Compound, Symmetry, System, observed, Method, Remark, Ionization potential [eV]
chalcopyrite AgGaSe₂, I4̄2d, "(110) surface plane, film 4.2 angstroms in thickness", -, PBE0@PBE, -, 7.08
Ga₂SeS, -, "S_Se⁰ in a sheet, 48-site supercell", -, HSE, -, 5.97
Hg₂Zn₃S₄Se, Imm2, "(010) surface plane, film 5.9 angstroms in thickness", -, GGA-PBEsol, -, 5.34
LaYO₃, P3m1, "(112̄0) surface plane, film 5.7 angstroms in thickness", -, GGA-PBE, -, 3.84
SrCl₂, Pnnm, "(010) surface plane, film 10.0 angstroms in thickness", -, GGA-PBEsol, -, 7.52
half-Heusler TiPtGe, F-43m, "(110) surface, 12.5 Å film", -, GGA-PBEsol, -, 4.36
W₂Se₃S, Cm, "two-dimensional (2D) nanosheet, 1 layer thick", -, HSE06@PBE, doubtful, 5.58
HfZrO₄, I4₁/a, "(110) surface plane, film 7.1 angstroms in thickness", -, GGA-PBE, -, 5.70
LiGaO₂, Pna2₁, "(100) surface plane, film 8.1 angstroms in thickness", -, PW91, -, 5.77
BiSbSeTe₂, R3m, "two-dimensional (2D) nanosheet, 1 layer thick", -, HSE06@PBE, doubtful, 5.26
MgHgS₂, R3m, "(112̄0) surface plane, film 4.1 angstroms in thickness", -, GGA-PBE, -, 6.13
zinc-blende GaP, F-43m, "(110) surface, 9.7 Å film", ionisation energy = 6.01 eV ((110) face), GGA-PBEsol, -, 5.36
PbGeO₂, Pc, "two-dimensional (2D) nanosheet, 2L", -, HSE06@PBE, -, 5.20
NiBr2, R-3m, "sheet, 1 layer", -, r²SCAN+rVV10, -, 6.61
Sn₂GeS₅Se, -, two-dimensional (2D) nanosheet, -, revPBE, doubtful, 6.41
InAlSbAs, P3m1, "(11-20) surface, 6.6 Å film", -, GGA-PBE, -, 5.08
H₄NBr, P4̄3m, "(110) surface plane, film 5.6 angstroms in thickness", -, TPSS, -, 5.73
rock-salt RbH, Fm-3m, "(110) surface, 8.4 Å film", -, GGA-PBEsol, -, 3.14
MgZnO2, R3m, "(11-20) surface, 4.9 Å film", -, GGA-PBEsol, -, 5.50
MgSb2O6, P42/mnm, "(100) surface, 9.5 Å film", -, MS2, -, 8.43
MgSn₃O₄, Amm2, "two-dimensional (2D) nanosheet, 1 layer thick", -, RPBE+D3, doubtful, 5.21
SnSeS, P1, "two-dimensional (2D) nanosheet, 1 layer thick", -, PBE+D3(BJ), doubtful, 6.33
theta-Al₂O₃, -, "(100) surface plane, film 17.0 angstroms in thickness", -, PBE+D3(BJ), -, 6.73
cubic diamond (C), -, "(111) surface plane, hydrogen-terminated film, 12.3 Å thick", -, HSE, -, 4.15